Calculated properties

r2SCAN meta-GGA gives KBe2BO3F2 (R32) (starting from the C2 structure) a volume of 11.6 Å³/atom. As measured, it has a volume of 11.78 Å³/atom (diffraction). GGA-PBEsol gives FeMg6Ge2 (P-62m) (-4.5% biaxial strain in the (11-20) plane) a volume of 17.1 Å³/atom. HSE06 hybrid DFT gives Hg2PoTe (P4/mmm) (+3% axial strain in the [110] direction) (remark: doubtful) an energy relative to the unstrained cell of 5.755 meV/atom. GFN1-xTB (tight binding) predicts that anatase (titanium dioxide) ((001) plane strained biaxially by -3%, remaining dimensions unchanged) has an energy relative to the unstrained cell of 23.43 meV/atom and a mean in-plane stress, positive in tension of -13.40 GPa. optB88-vdW predicts that ordered ZrS0.2Se1.8 (P3m1) ((0001) plane strained biaxially by -3%, remaining dimensions unchanged) has a calculated band gap of 0.00 eV. HSE06 hybrid DFT predicts that ordered CaPd2As1.5Sb0.5 (P-4m2) (using the Ba2Pd4As3Sb cell parameters) has a density of states within about 0.2 eV of the Fermi level of 0.402 states/eV per atom. HSE06 hybrid DFT gives ordered Ba2.5Sr0.5Ti2O7 (Amm2) (+0.5% axial strain in the [001] direction) a calculated band gap of 3.38 eV. HSE06 hybrid DFT gives Ba4Mg4AsP3O2 (Amm2) (-1.5% biaxial strain parallel to (010)) a volume of 22.0 Å³/atom.